According to r2SCAN, VNa2O2 in C2/m has a density of 3.10 g/cm³, a cohesive energy of 4.34 eV/atom and a states at Fermi level of 0.353 per eV per atom.
At the r2SCAN+U level, Ni2Rb3Cs4F11 in I4/mmm shows a largest atomic moment of 1.73 μB, a magnetisation of 0.00 T and a lead of parallel spins over the best other order of -49 meV per magnetic atom.
At the r2SCAN+rVV10 level, CuCs2O2 in Ibam shows a formation energy of -1.1 eV/atom.
According to LDA, AgLiF6 in R-3 has a magnetic moment of 0.0 μB/atom.
At the HSE06 level, Ba2Na2OTe2 in I4/mmm shows a formation energy of -1.6 eV/atom.
According to r2SCAN, AlLuGd2S6 in P21/c has a density of 5.56 g/cm³, an energy above competing phases of 22 meV/atom and a cohesive energy of 5.42 eV/atom.
According to HSEsol, CsSbCl6 in F-43m has a magnetic moment of 0.0 μB/atom.
According to r2SCAN, MoNaN2 in P63/mmc has a largest atomic moment of 0.22 μB, a magnetisation of 0.14 T, a size of the spin polarisation at Fermi level of 53 % and a lead of parallel spins over the best other order of 0.0 meV per magnetic atom.
At the a learned potential, which relaxed it where DFT didn't level, Fe4VScSi4 in Pmc21 shows a volume, as a learned potential alone relaxes it of 12.41 Å³ per atom, a formation energy, as a learned potential alone relaxes it of -0.457 eV per atom and an energy above rivals, as a learned potential alone relaxes it of 53 meV per atom.
At the PBEsol level, VRuP in Pmmn shows a volume of 13 Å³/atom.
In experiments on CoSb (P63/mmc), the density is 8.8 g/cm³. At the PBE level, NiAs-type CoSb in P63/mmc shows a density of 8.86 g/cm³, an energy above competing phases of -14 meV/atom, a cohesive energy of 3.99 eV/atom and a states at Fermi level of 0.66 per eV per atom.
At the HSE06 level, Cs4AgF5 in I4 shows a theoretical band gap of 4.8 eV.
At the PBEsol level, SrLi2P4O12 in C2 shows a formation energy of -2.4 eV/atom.
At the r2SCAN level, Mg2Tl3F7 in I4/mmm shows a formation energy of -2.9 eV/atom.
According to r2SCAN, ReCaSiO5 in C2/c has a lead of parallel spins over the best other order of -244 meV per magnetic atom.
According to r2SCAN+rVV10, CrLuSe3 in Pnma has a splitting of the conduction edge between the spins of 1.07 eV.
According to r2SCAN, Sc2SiI in P63/mmc has a density of 4.23 g/cm³, an energy above competing phases of 128 meV/atom, a cohesive energy of 4.39 eV/atom and a states at Fermi level of 0.59 per eV per atom.
As measured, MnSe (Fm-3m) has a formation enthalpy of -172 kJ/mol. At the r2SCAN+rVV10 level, β-MnSe shows a formation energy of -0.9 eV/atom.
According to r2SCAN, Al5PtCoLa in Imm2 has a bulk modulus of 101 GPa.
According to PBEsol, Be3Ni3FeSi in R3 has a theoretical band gap of 0.0 eV.
According to DD-r2SCANH with spin-orbit coupling, AlGeSe in R-3m has a theoretical band gap of 1.6 eV.
According to r2SCAN+rVV10, CdHg2Tl2Se4 in C2/m has a bulk modulus of 35 GPa.
Experimentally, LaPt3 (Pm-3m) has a volume of 16.91 Å³/atom (diffraction). According to PBE, LaPt3 in Pm-3m has a volume of 19 Å³/atom.
At the r2SCAN level, CsRu(PO4)2 in C2/m shows an energy above competing phases of -12 meV/atom.